Simulation summary

hexagonal SrKCO<sub>3</sub>F (space group #187), -0.75% uniaxial strain along [0001] | PBEsol | lowest zone-centre optic mode frequency (negative when imaginary): 51.70 cm-1 | direction-averaged optical dielectric constant: 2.378 | directionally averaged long-wavelength refractive index: 1.542 | signed birefringence (n<sub>ε</sub> − n<sub>ω</sub>): -0.122; vs lab value: unstrained SrKCO3F (P-6m2): size of the birefringence = 0.1049 (at 1064 nm, refractive indices measured at five wavelengths)
GaY2BSb4 (space group Pm) | PET-MAD-S 1.6 (machine-learned potential) | K<sub>0</sub>: 54 GPa
trigonal ZnSiN<sub>2</sub> (space group #156) | PBEsol (remark: doubtful) | direction-averaged optical dielectric constant: 5.953
Si<sub>4</sub>Ge<sub>2</sub>As<sub>3</sub>P<sub>3</sub>, 2D form | LDA (remark: doubtful) | ionization potential: 5.56 eV
orthorhombic VLaLiAs<sub>2</sub> (space group #47), spins ferromagnetic | PBEsol | electronic DOS in a window of about ±0.4 eV centered on the Fermi energy: 0.622 states/eV per atom | spin polarization P close to the Fermi level: 22.96 % | max. atomic spin moment m<sub>s</sub>: 1.839 Bohr magnetons
monoclinic ordered GeS<sub>0.5</sub>Te<sub>0.5</sub> (space group #6), -0.8% biaxial strain in the (001) plane | PBE | lowest zone-centre optic mode frequency (negative when imaginary): 57.20 cm-1
tetragonal Zr<sub>2</sub>CaSrO<sub>6</sub> (space group #123) | PBEsol | heat of formation: -3.28 eV per atom
Nb2SeTe3, sheet, +1.6% uniaxial strain along a shortest lattice vector, other dimensions held | r2SCAN | work function Φ: 5.30 eV
rhombohedral B<sub>2</sub>NAs (space group #160) | PBEsol | mass density: 4.726 g/cm^3 | mean nearest-neighbor separation: 1.714 Å | a: 3.006 Å | c: 14.89 Å | average distance from the As site to its 4 nearest neighbors: 1.969 Å
tetragonal Ti<sub>2</sub>ZrPb<sub>3</sub>O<sub>9</sub> (space group #99) | LDA | heat of formation: -2.72 eV per atom
Ga4AlAs5 (space group I-4) | PBEsol (remark: doubtful: it includes the strain energy of another functional's geometry) | heat of formation: -0.33 eV per atom
tetragonal PdRuMn<sub>6</sub>N<sub>2</sub> (space group #123), -0.75% biaxial strain in the (001) plane | PBEsol (remark: doubtful) | electronic DOS in a window of about ±0.2 eV centered on the Fermi energy: 0.772 states/eV per atom | spin polarization P close to the Fermi level: 14.56 % | max. atomic spin moment m<sub>s</sub>: 3.279 Bohr magnetons
rock-salt MgSe (space group Fm-3m) | PBE0 | calculated smallest direct gap: 4.056 eV; vs lab value: MgSe (zinc blende, F-43m): band gap = 4.05 eV (300 K)
trigonal Re<sub>2</sub>Mo<sub>2</sub>S<sub>7</sub>Se (space group #156) | PBE+D3(BJ) | heat of formation: -0.68 eV per atom
PtSSe, sheet | r2SCAN | calculated band-gap energy: 1.75 eV
tetragonal Sn<sub>4</sub>RuMg (space group #140), +2.4% biaxial strain in the (001) plane, other dimensions held | PBE | mean biaxial stress (tension positive): 3.793 GPa
trigonal ordered Ga<sub>0.5</sub>Al<sub>0.5</sub>N (space group #156), at 20 GPa | PBE+D3 | atomic volume: 10.2 Å^3/atom
Nb<sub>2</sub>CO<sub>2</sub>, 2D form | rSCAN | calculated band-gap energy: 0.00 eV
tetragonal Cu<sub>3</sub>Pd<sub>2</sub> (space group #123), +1.12% shear strain between [110] and [001] | PBE (remark: doubtful) | electronic DOS in a window of about ±0.2 eV centered on the Fermi energy: 0.415 states/eV per atom
AgCu2Sn (space group P-6m2) | PET-OMAD-S (machine-learned potential) | atomic volume: 17.3 Å^3/atom
Fe<sub>2</sub>AsCl, 2D form, -0.8% uniaxial strain along a shortest lattice vector | PBEsol | magnetic moment: 1.19 Bohr magnetons per atom
tetragonal Sc<sub>2</sub>PN (space group #123) | MACE-MPA-0 (machine-learned potential) | atomic volume: 15.4 Å^3/atom
cubic ordered Si<sub>0.375</sub>Ge<sub>0.625</sub> (space group #215) | GLLB-SC | calculated band-gap energy: 0.49 eV
monoclinic MgSbF<sub>5</sub> (space group #14), +0.8% biaxial strain in the (010) plane | PBE | E<sub>strained</sub> − E<sub>unstrained</sub>: 0.081 meV per atom | mean biaxial stress (tension positive): 0.534 GPa
orthorhombic Ni<sub>2</sub>CoFe<sub>3</sub> (space group #47), at 7.5 GPa | r2SCAN | magnetic moment: 1.90 Bohr magnetons per atom
NaCl-type HfC, -1% uniaxial strain along [001] | PBE (remark: without LO-TO splitting) | highest Γ-point phonon frequency: 459 cm-1
tetragonal Sn<sub>3</sub>Ca<sub>2</sub>BaO<sub>9</sub> (space group #123) | PBE | atomic volume: 13.7 Å^3/atom
cubic In<sub>2</sub>GdLu (space group #225) | PBE+U | magnetic moment: 1.83 Bohr magnetons per atom
tetragonal Ni<sub>2</sub>ThGe<sub>2</sub> (space group #139), +1.5% biaxial strain in the (001) plane, other dimensions held | LAK | electronic DOS in a window of about ±0.2 eV centered on the Fermi energy: 0.526 states/eV per atom
trigonal PtS<sub>2</sub> (space group #164), +2% biaxial strain in the (0001) plane | PBE+D3(BJ) | strain component in the direction normal to (0001): -2.912 %
tetragonal TiNbSr<sub>2</sub>O<sub>6</sub> (space group #123), +2% uniaxial strain along [001] | PBE | a: 3.987 Å | c: 8.171 Å | mass density: 5.267 g/cm^3 | mean nearest-neighbor separation: 2.155 Å | shortest Ti–X distance (X in the first shell): 1.994 Å | d<sub>max</sub> from Ti to its first coordination shell: 2.037 Å
monoclinic Au<sub>7</sub>LiO<sub>4</sub> (space group #12) | MACE-MPA-0 (machine-learned potential) (remark: without LO-TO splitting) | highest Γ-point phonon frequency: 675 cm-1